| compound | symmetry | system | functional | remark | result | observed |
|---|---|---|---|---|---|---|
| B5N4As | I-4 | - | PET-MAD-S 1.6+D3(BJ) (machine-learned potential) | - | ΔH_f -0.63 eV/atom | - |
| CaLa2CoNi | Pm | - | DFT-LDA | - | density of states within about 0.4 eV of the Fermi energy 1.044 states/eV per atom | - |
| CsVN2 | Fd-3m | - | OFR2 | - | ΔH_f -1.00 eV/atom | - |
| Pd2InAl | P4/mmm | - | HISS | without LO-TO splitting | maximum zone-center phonon frequency (no LO-TO splitting) 280 cm-1 | - |
| Sr2GeO4 | Ama2 | (010) in-plane biaxial strain of -3%, no out-of-plane cell relaxation | DFT (PBEsol) | - | E_strain 18.02 meV/atom; mean in-plane stress (negative in compression) -6.820 GPa | - |
| α-GeSe | - | uniaxially strained by +0.5% along [010] | TASK | - | calculated smallest direct gap 1.465 eV | unstrained GeSe (Pnma): smallest direct gap = 1.15 eV (single crystal, room-temperature absorption) |
| HfZn2Sb | I-4m2 | - | r2SCAN meta-GGA | - | calculated bandgap energy 0.00 eV | - |
| SnGe | P3m1 | at 1.5 GPa | r2SCAN meta-GGA | without LO-TO splitting | maximum zone-center phonon frequency (no LO-TO splitting) 245 cm-1 | - |
| Sc2TiNbGe2 | P-4m2 | - | r2SCAN meta-GGA | - | electron-phonon resistivity at 300 K 62.5 micro-ohm cm | - |
| Co4AlIn2Ge | Pmmm | - | PBEsol+SOC | doubtful: it includes the strain energy of another functional's geometry | formation energy referenced to the Pmmm phases of Co4Al3Ge and Co4In3Ge 80.07 meV/atom | - |
| Cr2Co | Fd-3m | biaxial ε_∥ = -1%, (111) plane | DFT-LDA | doubtful: the average over energy may be far from the value at the Fermi level itself, and can even change the other way | density of states within about 0.2 eV of the Fermi energy 1.043 states/eV per atom | - |
| Mg3RhCu2 | P4/mmm | - | r2SCAN meta-GGA | - | volume 15.1 Å3/atom | - |